| formula | space group | case | theory | remark | result | lab value |
|---|---|---|---|---|---|---|
| rutile (TiO2) | - | - | Buckingham (force field) | - | volume 10.1 Å^3/atom | volume = 10.39 Å³/atom (300 K, diffraction) |
| Co5Ge | Cmmm | - | BEEF-vdW | - | formation energy -0.02 eV/atom | - |
| Zn3Cu2Ni3 | Immm | (001) biaxial strain, ε = +3% | r2SCAN meta-GGA | - | volume 12.1 Å^3/atom | - |
| Nb5TaC3Se6 | Cm | - | HSE06+D3(BJ) | - | calculated VBM–CBM gap 0.00 eV | - |
| C4H8N2O3 | P21 | - | DSH | - | calculated min. direct gap 8.814 eV | - |
| Hf4ZrS8Te2 | P3m1 | - | DFT (PBEsol) | doubtful: it includes the strain energy of another functional's geometry | formation energy -1.49 eV/atom | - |
| Fe6AlGe | P-6m2 | spins alternating (0001) planes | PBEsol+SOC | - | total magnetic moment per atom 0.00 μB/atom | - |
| InTlK2Sb2 | Cm | lattice fixed to that of K2AlInSb2 | DFT-LDA | - | calculated VBM–CBM gap 0.21 eV | - |
| AlCuPd2 | P4/mmm | - | PET-OMAD-S (machine-learned potential) | - | volume 13.4 Å^3/atom | - |
| C5H8S3 | C2/c | - | DD-r2SCANH | - | calculated min. direct gap 4.964 eV | - |
| Al2TlZr | P4/mmm | - | r2SCAN meta-GGA | - | volume 19.3 Å^3/atom | - |
| Pt3Ru4 | I4/mmm | - | PET-OMat-S (machine-learned potential) | - | volume 14.6 Å^3/atom | - |